{"formula": "SrLaPSe", "sg": "No. 160", "xc": "revM06", "theoretical minimum direct band gap [eV]": 3.268}
{"formula": "Be2ZnHgS4", "sg": "P-42m", "case": "+0.5% biaxial strain in the (001) plane", "xc": "AK13", "theoretical minimum direct band gap [eV]": 2.765}
{"formula": "YAlIn2N4", "sg": "No. 111", "xc": "r2SCAN", "theoretical minimum direct band gap [eV]": 1.615}
{"formula": "potassium fluoroselenite (KSeO2F)", "sg": "No. 11", "case": "+1.6% uniaxial strain along [100], other dimensions held", "xc": "OFR2", "theoretical minimum direct band gap [eV]": 3.261}
{"formula": "thallium antimony ditelluride (TlSbTe2)", "sg": "No. 160", "xc": "HISS", "theoretical minimum direct band gap [eV]": 0.714}
{"formula": "Na2PbI4", "sg": "Cmmm", "case": "-1.2% biaxial strain in the (001) plane", "xc": "HSE06", "theoretical minimum direct band gap [eV]": 3.751}
{"formula": "InGa3Te3S", "sg": "No. 156", "case": "+2% biaxial strain in the (0001) plane, other dimensions held", "xc": "HSE06+D3", "theoretical minimum direct band gap [eV]": 1.021, "energy relative to the unstrained structure [meV/atom]": 6.467, "average of the two in-plane principal stresses (tension taken as positive) [GPa]": 1.760}
{"formula": "In4GeO8", "sg": "No. 12", "xc": "PBEsol", "theoretical minimum direct band gap [eV]": 1.341}
{"formula": "MgCdSSe", "sg": "No. 156", "case": "-1.5% biaxial strain in the (0001) plane, other dimensions held", "xc": "HSE06", "theoretical minimum direct band gap [eV]": 2.426}
{"formula": "Sc4GaN5", "sg": "No. 87", "xc": "HISS+SOC", "theoretical minimum direct band gap [eV]": 2.972, "harmonic mean of the directional hole effective masses [m₀]": 0.413}
{"formula": "SnTiO3", "sg": "No. 11", "case": "+2.4% biaxial strain in the (010) plane, other dimensions held", "xc": "LDA+U", "theoretical minimum direct band gap [eV]": 2.384}
{"formula": "Ga4Al2PSb5", "sg": "No. 156", "xc": "HSE06", "theoretical minimum direct band gap [eV]": 0.249}
{"formula": "InAl2P2As", "sg": "I-4m2", "xc": "HSE06", "theoretical minimum direct band gap [eV]": 2.512}
{"formula": "GeTiO4", "sg": "Cc", "xc": "HSE06", "theoretical minimum direct band gap [eV]": 6.285}
{"formula": "SrScS2Cl", "sg": "No. 12", "xc": "HSE06", "theoretical minimum direct band gap [eV]": 3.358}
{"formula": "BaMgPH", "sg": "No. 186", "case": "-1% biaxial strain in the (0001) plane", "xc": "PBEsol+D3(BJ)+SOC", "theoretical minimum direct band gap [eV]": 1.381}
{"formula": "SrN6", "sg": "No. 70", "xc": "PBEsol", "theoretical minimum direct band gap [eV]": 3.671}
{"formula": "GaAl3AsSb3", "sg": "No. 38", "case": "at 4 GPa", "xc": "HSE06", "theoretical minimum direct band gap [eV]": 0.664}
{"formula": "SnBrI3", "sg": "No. 4", "case": "at 1 GPa", "xc": "CAM-B3LYP", "theoretical minimum direct band gap [eV]": 4.904}
{"formula": "CdHg4S2Se3", "sg": "No. 160", "xc": "r2SCAN50", "theoretical minimum direct band gap [eV]": 2.445}
{"formula": "ZnAl2Se4", "sg": "I-42m", "xc": "DD-r2SCANH", "theoretical minimum direct band gap [eV]": 3.552, "expt.": "ZnAl2Se4 (I-4): band gap 3.52 eV (at 13 K, by optical spectroscopy, on a single crystal)"}
{"formula": "RbBrF", "sg": "No. 139", "case": "on the lattice of RbIF", "xc": "DSH", "theoretical minimum direct band gap [eV]": 6.061}
{"formula": "Mg2NF", "sg": "I41/amd", "xc": "HSE06", "theoretical minimum direct band gap [eV]": 3.658}
{"formula": "lithium zinc orthophosphate (LiZnPO4)", "sg": "No. 82", "xc": "r2SCAN", "theoretical minimum direct band gap [eV]": 5.843}